DFT results

hybrid DFT (HSE06) gives Ti2NiAu (space group P4mm) (+2.4% biaxial strain in the (100) plane, other dimensions held) a calculated VBM–CBM gap of 0.0 eV. hybrid DFT (HSE06) gives tetragonal Sn4Te5 (space group I4/m, tetragonal) a density of states N(E) averaged over approximately E_F ± 0.2 eV of 0.519 states/eV per atom, a polycrystalline shear modulus in the Voigt-Reuss-Hill approximation of 11.61 GPa, a Hill-averaged Young's modulus of 31.30 GPa, an elastic tensor component C11 of 58.05 GPa, an elastic tensor component C12 of 15.64 GPa and an elastic tensor component C13 of 23.47 GPa. DFT (r2SCAN) gives Na3AgF3Br (space group Pm-3m) an electron effective mass m* of 0.48 m_e. DFT (PBEsol) predicts that MgZrCo (space group Cmcm) has a volume per atom of 18 A^3/atom. DFT (r2SCAN) predicts that tetragonal K2CdGeTe4 (space group I-4, tetragonal) has a calculated VBM–CBM gap of 1.4 eV. hybrid DFT (HSE06) predicts that orthorhombic tridymite (SiO2) (space group C2221, orthorhombic) has a volume per atom of 15 A^3/atom. Measurements on it find a volume of 15.08 Å³/atom (diffraction). rigid-ion Morse (force field) predicts that Zn2SiO4-III (space group Pnma) (+1.5% shear strain between [001] and [010]) has a strain energy of 0.323 meV atom⁻¹ and a shearing stress (τ) of 0.575 GPa. DFT (r2SCAN) gives SrZn2P2 (space group P-3m1) (at 3 GPa) a harmonic average of the effective mass of holes over crystal directions of 0.239 m_e.